Formula, Space group, experimental value, Method, Volume [Å³/atom]
NaFeCl₄, #19, volume 26.45 Å³/atom (diffraction), r²SCAN+U+rVV10, 25.0
Cr2AsP3, P21, -, DFT (r2SCAN), 15.8